TiMoSe₂Te₂ (Pm, monoclinic), pressurized to 1 GPa / DFT (PBE) / calculated energy gap 0.0 eV
AlGa₃N₄ (aluminum gallium nitride) (Cm, monoclinic), Cm ordering, 46% unlike pairs / PET-OMAD-S (machine-learned potential) / energy difference ΔE with respect to the Cm arrangement having 42% dissimilar-atom pairs -0.907 meV atom⁻¹
Mn-Co-Pt-Ni compound MnCoPt₃Ni₃ (P-4m2, tetragonal) / DFT (PBE) / formation energy per atom -0.2 eV per atom
NaYGe2O6 (P4/mmm), at 4 GPa / DFT (PBEsol) / mean atomic volume 10 Å3/atom
S (P3₁21, trigonal) / PBE+D4 / mean atomic volume 24 Å3/atom [measured: S (Fddd): volume = 25.76 Å³/atom (298 K, diffraction)]
AgCuH₂O₂ (P-4m2, tetragonal) / DFT (PBE) / density of electronic states g(E) within roughly 0.2 eV on either side of the Fermi level 0.176 states/eV per atom
Hg₂SSe (P6₃mc, hexagonal) / DFT (PBEsol) / a 4.251 angstrom / length of lattice vector c 13.93 angstrom / crystallographic density Dx 7.805 g/cm3 / mean nearest-neighbour distance 2.578 angstrom
Al₃As₂Sb (I-4m2, tetragonal), at the lattice parameters of Ga₃As₂Sb / PET-OMAD-S (machine-learned potential) / wavenumber of the lowest-lying optical phonon at the Brillouin zone centre (negative if imaginary) 67.60 cm-1
hexagonal Ni2In (P63/mmc) / DFT (PBEsol) (remark: doubtful) / density of electronic states g(E) within roughly 0.2 eV on either side of the Fermi level 0.656 states/eV per atom
CdHgTe₂ (cadmium mercury telluride) (P-4m2, tetragonal) / DFT (r2SCAN) (remark: without LO-TO splitting) / highest-frequency Γ mode without LO–TO splitting 143 cm-1
MnZnAl₄Te₈ (manganese zinc aluminum telluride) (C2, monoclinic), -1% equibiaxial strain in (001) / MACE-MPA-0 (machine-learned potential) / energy relative to the unstrained structure 1.123 meV atom⁻¹ / avg. in-plane stress (+ = tension) -0.569 GPa
Ca2NBr (R-3m), +1.5% biaxial strain in the (0001) plane / SevenNet-0 (machine-learned potential) / energy relative to the unstrained structure 3.641 meV atom⁻¹ / avg. in-plane stress (+ = tension) 1.770 GPa
Cu-Al compound CuAl (P-6m2, hexagonal), -1.5% uniaxial deformation along [0001] / PET-OMAD-S (machine-learned potential) (remark: without LO-TO splitting) / highest-frequency Γ mode without LO–TO splitting 317 cm-1
HfZr₂S₃Se₃ (P3m1, trigonal), uniaxial ε_[11-20] = -4.5%, ε⊥ = 0 / hybrid DFT (HSE06) / calculated direct gap Eg,dir 1.573 eV
InSb (indium antimonide), at the lattice parameters of GaSb / hybrid DFT (HSE06) / calculated energy gap 1.2 eV [measured: unstrained InSb (F-43m): band gap = 0.17 eV (298 K)]
W₃MoS₄Se₄ (Pm, monoclinic), +0.75% uniaxial deformation along [010] / GFN1-xTB (tight binding) / calculated direct gap Eg,dir 1.522 eV
TaNbAs₂ (tantalum niobium arsenide) (Imm2, orthorhombic), +0.5% equibiaxial strain in (001) / optB88-vdW / mean atomic volume 18 Å3/atom
In3AlP4 (Cm), -2.4% uniaxial strain along [001] / DFT (PBE) / energy relative to the unstrained structure 4.353 meV atom⁻¹ / uniaxial stress (+ tensile, − compressive) -2.210 GPa
Ti-W-Ru compound TiWRu₂ (Pmma, orthorhombic) / MACE-MPA-0 (machine-learned potential) / wavenumber of the lowest-lying optical phonon at the Brillouin zone centre (negative if imaginary) 49.44 cm-1
Li2SrTa2O7 (I4/mmm), -1.5% uniaxial strain along [001] / DFT (PBE) / mean atomic volume 12 Å3/atom [measured: unstrained Li2SrTa2O7 (I4/mmm): volume = 11.83 Å³/atom (diffraction)]
LaAlO₃ (lanthanum aluminum oxide) (P3m1, trigonal) / AM05 / formation energy per atom -2.7 eV per atom [measured: La2Al2O6 (R-3c): formation enthalpy = -3588 kJ/mol, or -3.7185 eV/atom (298 K)]
Fe₃SSe₂ (P4/nmm, tetragonal), +0.8% equibiaxial strain in (001) / rev-vdW-DF2 / a 3.654 angstrom / length of lattice vector c 15.69 angstrom / crystallographic density Dx 5.667 g/cm3 / mean nearest-neighbour distance 2.231 angstrom / distance from iron to the closest atom in its first coordination shell 2.158 angstrom / longest Fe bond length in the first coordination shell 2.584 angstrom
LiAg₃O₂ (lithium silver oxide) (Ibam, orthorhombic), shear strain of +1.12% between the [010] and [001] directions / DFT (PBE) / electron band mass 1.40 m_0
TiGeSiO6 (P2), -3% biaxial strain in the (001) plane, other dimensions held / DFT (r2SCAN) (remark: doubtful) / electron band mass 4.01 m_0